First-principles data

[PBEsol] NaGaH (R-3m) (remark: doubtful): lowest ω_opt(Γ) (< 0 if imaginary) = 125.4 cm⁻¹
[r2SCAN+D3(BJ)-ATM] Rb3K3OSe2 (#42): hole eff. mass (directional harmonic avg.) = 0.818 mₑ
[GFN1-xTB (tight binding)] Al5P4Sb (I-4) (remark: without LO-TO splitting): maximum zone-center phonon frequency (no LO-TO splitting) = 414 cm⁻¹
[rVV10] MoSbBi (#139), at 1 GPa: N(E) within ~0.2 eV of E_F = 0.573 states/eV per atom
[HSE06] Zn4SeS3Cl4 (P1): computed minimum direct band gap = 3.419 eV
[r2SCAN] InAuAs2 (P2/m): N(E) within ~0.2 eV of E_F = 0.378 states/eV per atom, intraband plasma frequency ω_p (isotropic average) = 5.559 eV, bulk resistivity × MFP, directional mean = 14.92 10⁻¹⁶ Ω m²
[LDA] ScInN2 (I41/amd): E_f = -1.10 eV/atom
[HSE06] EuMn2As2 (P-3m1) (remark: not the ground state; doubtful): average volume per atom = 24.2 A^3/atom
[r2SCAN] intermetallic Ti6PtSn (#200): electrical resistivity at 300 K = 122.8 μΩ-cm
[r2SCAN] lonsdaleite Ge: average volume per atom = 22.8 A^3/atom [experiment: Ge (Fd-3m): volume = 22.63 Å³/atom (298 K, diffraction)]
[M06-HF] CdAs2 (cadmium arsenide) (#98), -1.6% uniaxial strain along [110]: computed minimum direct band gap = 5.339 eV
[PBEsol] MgCdZn (Imma): compression modulus = 62 GPa
[r2SCAN+rVV10] HfCo2Ag (P4/mmm): E_f = 0.05 eV/atom
[LDA] Cd5S3Se2 (I-4m2), +2% uniaxial strain along [001]: lowest ω_opt(Γ) (< 0 if imaginary) = 28.98 cm⁻¹
[HSE06] MgZn3Ge4As8 (#1): lowest ω_opt(Γ) (< 0 if imaginary) = 56.66 cm⁻¹
[PET-OMAD-S (machine-learned potential)] La2Lu2PSbBi2 (#10): average volume per atom = 30.1 A^3/atom
[r2SCAN+rVV10] Cs2KZrOH5 (I4mm): hole eff. mass (directional harmonic avg.) = 1.556 mₑ
[r2SCAN] PtNiSi (platinum nickel silicide) (#156): E_f = -0.54 eV/atom
[MS-B86bl] BaCaAg4S4 (barium calcium silver sulfide) (#12): average volume per atom = 22.9 A^3/atom
[HSE06] ordered Mg0.25Hg0.75O (#139): N(E) within ~0.2 eV of E_F = 0.059 states/eV per atom
[MACE-MPA-0 (machine-learned potential)] intermetallic ScCdAu4 (#216): modulus of rigidity (Hill average) = 21.98 GPa, polycrystalline Young's modulus (Hill) = 61.42 GPa, single-crystal elastic constant C11 = 112.9 GPa, single-crystal elastic constant C12 = 92.92 GPa, single-crystal elastic constant C44 = 36.96 GPa, isotropic Poisson ratio (VRH) = 0.397
[HSE06+D3(BJ)] Nb4C2SeSTe2 (Cm), +1% biaxial strain in the (100) plane: computed VBM–CBM gap = 0.00 eV
[PBEsol+SOC] D019 Mn3Ge: N(E) within ~0.2 eV of E_F = 1.046 states/eV per atom, maximum site-projected spin moment = 2.951 μB, magnitude of the largest atomic orbital magnetic moment = 0.007 μB [experiment: ordered moment = 2.2 μB (hexagonal, breathing kagome, for Mn, 10 K, polarized neutron diffraction)]
[r2SCAN] LiVI3 (lithium vanadium iodide) (#194) (remark: not the ground state; without LO-TO splitting): maximum zone-center phonon frequency (no LO-TO splitting) = 234 cm⁻¹